| crystal | space group | system | theory | remark | result | expt. |
|---|---|---|---|---|---|---|
| ordered In0.25Ga0.25Al0.5Sb0.5As0.5 | Cm | uniaxially strained by +3.6% along [010] | r2SCAN meta-GGA | - | computed minimum vertical band gap 0.646 eV | - |
| HfTi$_2$Au$_2$NiAl$_3$ | No. 38 | - | HSE06 hybrid DFT | - | V/N 16.3 Å³/atom | - |
| GeBiTe$_2$Se | No. 5 | - | r2SCAN+D3(BJ) | - | unit-cell parameter a 7.210 Å; cell length b 12.38 Å; c 7.240 Å; density 6.327 g/cm³; mean NN distance 2.584 Å; conventional-cell β 90.21 ° | - |
| Ti$_2$Mo$_2$C$_3$ | No. 12 | - | PET-OMat-S (machine-learned potential) | without LO-TO splitting | highest optical phonon frequency at Γ 708 cm⁻¹ | - |
| RhNi$_3$Zn$_4$ | No. 123 | - | DFT (PBEsol) | - | density 9.410 g/cm³; mean NN distance 2.480 Å; unit-cell parameter a 4.069 Å; c 5.761 Å; mean distance d$_{avg}$ of the 8 nearest atoms from the Ni site 2.484 Å | - |
| YAuSi | P63mc | - | DFT (PBEsol) | - | V/N 19.9 Å³/atom | volume 20.03 Å³/atom (diffraction) |
| CoRh$_2$Pt | No. 119 | fixed RuRh$_2$Pt cell | DFT (PBEsol) | - | total magnetic moment per atom 0.61 Bohr magnetons per atom | - |
| LiSrZnF$_6$ | No. 149 | - | HISS | without LO-TO splitting | highest optical phonon frequency at Γ 451 cm⁻¹ | - |
| ZrTiSi | No. 139 | -1.2% equibiaxial strain in (001) | r2SCAN meta-GGA | - | frequency of the lowest Γ-point optical mode (negative values denote imaginary frequencies) 146.9 cm⁻¹ | - |
| wurtzite aluminum nitride | - | [0001] axis strained uniaxially by +1% | PET-OMAD-S (machine-learned potential) | - | V/N 10.5 Å³/atom | unstrained AlN (P63mc): volume 10.43 Å³/atom (diffraction) |
| CaAl2Si2-type BaCd$_2$As$_2$ | No. 164 | under an applied pressure of 2 GPa | r2SCAN meta-GGA | doubtful: two programs disagree under PBEsol | lattice thermal conductivity κ$_L$ along c at room temperature 3.709 W/(m·K) | BaCd2As2 (P-3m1) at ambient pressure: thermal conductivity 2.83 W/(m K) (polycrystal, 295 K, laser flash) |
| SrO$_3$ | No. 41 | shear strain of +3% between the [100] and [010] directions | r2SCAN+D4 | - | frequency of the lowest Γ-point optical mode (negative values denote imaginary frequencies) 63.29 cm⁻¹; average ε$_∞$ 2.870; directionally averaged long-wavelength refractive index 1.694 | - |
| CrAg$_8$ | No. 139 | - | HSEsol | - | computed bandgap 0.00 eV | - |
| RbTlI2O6 | Pm | - | r2SCAN meta-GGA | - | V/N 18.6 Å³/atom | - |
| Si$_2$Al | No. 123 | fixed Ga$_2$Al cell | AM05 | doubtful | Fermi velocity averaged over the Fermi surface 10.94 10⁵ m/s | - |
| GaB$_2$P$_3$ | No. 44 | - | DFT-LDA | - | formation energy -0.32 eV/atom | - |
| MgCdHg$_2$Se$_4$ | No. 121 | - | DFT (PBEsol) | - | C33 59.96 GPa; C44 21.29 GPa; Voigt-Reuss-Hill Poisson ratio ν$_{VRH}$ 0.368; longitudinal acoustic velocity (polycrystalline average) 3.322 km/s; S-wave velocity of the polycrystalline material 1.516 km/s; Debye temperature from elastic wave velocities 167.4 K | - |
| Pt$_5$Au | No. 123 | +2.4% biaxial strain in (001), no Poisson relaxation | EAM (force field) | - | frequency of the lowest Γ-point optical mode (negative values denote imaginary frequencies) 44.84 cm⁻¹ | - |
| Ti$_6$In$_2$N | No. 123 | - | DFT-LDA | - | V/N 15.2 Å³/atom | - |
| Zr$_3$SeS$_5$ | No. 146 | - | r2SCAN+D3(BJ) | - | unit-cell parameter a 6.390 Å; c 17.76 Å; density 4.068 g/cm³; mean NN distance 2.575 Å | - |
| Ti$_2$HfVGe$_2$ | No. 115 | - | DFT (PBEsol) | - | compression modulus 142 GPa | - |
| LiTlZrF$_6$ | No. 149 | - | HSE06 hybrid DFT | - | V/N 17.8 Å³/atom | - |
| La6LuScO2 | Fm-3m | - | rMS-RPBEl | - | N(E) within ~0.2 eV of E$_F$ 0.811 states/eV per atom | - |
| half-Heusler HfRhSb | - | - | r2SCAN meta-GGA | - | formation energy -1.06 eV/atom | - |